Computed values

Formula, Symmetry, Case, Functional, Remark, Result, experimental value
Sn₇Se₂Te₅, C2/m, -, r2SCAN, "doubtful: differences from other cells or methods may come from unequal k-meshes, smearings or other settings", lowest optical phonon at the zone centre (negative if imaginary) -54.66 cm⁻¹, -
2H-WS₂, P6₃/mmc, +1% [112̄0] uniaxial strain, r²SCAN+D3(BJ), -, lattice constant a 3.171 Å; lattice constant c 12.38 Å; density 7.592 g/cm³; mean distance to the nearest neighbour 2.402 Å; shortest distance from S to its first shell of neighbours 2.402 Å; longest distance from S to its first shell of neighbours 2.411 Å, "unstrained WS2 (P63/mmc): a = 3.153, c = 12.323 Å (diffraction); unstrained WS2 (hexagonal, P63/mmc): density = 7.5 g/cm³ (298 K)"
Ba₂WAlO₆, Fm3̄m, -, LAK, -, density of states within about 0.4 eV of the Fermi level 0.498 states/eV per atom, -
ordered Mg₀.₅Zn₀.₅Se, P4̄m2, "(1,1) superlattice", PBEsol, -, volume 24 Å³ per atom, -
SrPbTi₂O₆, Pmm2, -, DD-RSH-CAM, -, computed smallest direct gap 4.318 eV, -
Ti2CAs, P63/mmc, -, PBEsol, -, resistivity at 300 K 27 μΩ cm, -
MgCN₂, R3̄m, (0001) in-plane biaxial strain of -1%, PBEsol, -, computed smallest direct gap 4.574 eV, -
Pt₂CuLi, Pmmm, -, HSE06, -, computed band gap 0.0 eV, -
ordered CdSe₀.₇₅Te₀.₂₅, R3m, -, r²SCAN+SOC, -, volume 30 Å³ per atom, -
ordered Cd₀.₅Hg₀.₅Te, R3m, -, vdW-DF2, without LO-TO splitting, highest zone-center phonon frequency 129 cm⁻¹, -
ZnSeSC₂O₆F₆, R3, -, MVS, -, mean electron effective mass 1.19 electron masses, -
Cd₄GeS₅, I4/mmm, -, PET-MAD-S 1.6 (machine-learned potential), -, elastic constant C44 32.86 GPa; Poisson's ratio (Hill average) 0.296; longitudinal speed of sound in a polycrystal 4.708 km/s; transverse speed of sound in a polycrystal 2.534 km/s; elastic Debye temperature 309.7 K, -
Pd2Pt3Ag4, Fmm2, -, MACE-MPA-0 (machine-learned potential), -, shear modulus (Hill average) 43.50 GPa; Young's modulus (Hill average) 117.8 GPa; highest zone-centre vibration of the computed cell 162.5 cm⁻¹; energy of mixing from Pd5Ag4 and Pt5Ag4 in the I4/mmm structure 2.760 meV/atom; Poisson's ratio (Hill average) 0.355; longitudinal speed of sound in a polycrystal 3.741 km/s, -
Hf₃Rh₂Cu, P4/mmm, fixed Hf₃Co₂Cu cell, LAK, -, density of states within about 0.2 eV of the Fermi level 0.718 states/eV per atom, -
Sn7Ge, I-42m, -, vdW-DF3-opt2, -, density of states within about 0.4 eV of the Fermi level 0.510 states/eV per atom; energy of mixing from Sn and Ge in the I41/amd structure 10.05 meV/atom, -
MgZrNi₂, Fm3̄m, applied [001]–[110] shear of +1.5%, EAM (force field), -, lowest optical phonon at the zone centre (negative if imaginary) 163.9 cm⁻¹, -
MgZrPtAg, F4̄3m, -, SevenNet-0 (machine-learned potential), -, volume 18 Å³ per atom, -
HfTaIn₄, P4/mmm, (001) in-plane biaxial strain of +1%, r²SCAN-L, -, "density of states within about 0.2 eV of the Fermi level 0.511 states/eV per atom; energy relative to the unstrained cell 2.725 meV/atom; mean in-plane stress, positive in tension 1.601 GPa", -
LaGa₃O₆, Pc, -, PBEsol, -, hole mass (harmonic mean over directions) 2.466 m_e; shear modulus (Hill average) 61.95 GPa; Young's modulus (Hill average) 165.5 GPa; highest zone-centre vibration of the computed cell 691.9 cm⁻¹; energy of mixing from La2O3 and Ga2O3 in the Pbcn structure 31.38 meV/atom; Poisson's ratio (Hill average) 0.336, -
Cs₂PdF₃Cl, Amm2, -, LC-ωPBE, -, computed band gap 9.9 eV, -
AgSb₃, P4/mmm, -, HSE06, doubtful: it relaxed to a cell whose proportions differ from the given one's by over 8%, density of states within about 0.2 eV of the Fermi level 0.340 states/eV per atom; mean Fermi velocity 11.56 10⁵ m/s, -
ZnAl₂SnN₄, I4̄, -, RPA@r²SCAN, -, formation energy -0.8 eV per atom, -
MoSiGe, P3212, -, AM05, -, highest zone-centre vibration of the computed cell 360.1 cm⁻¹, -
Ga₂Al₂N₃As, Pm, -, LDA, -, volume 13 Å³ per atom, -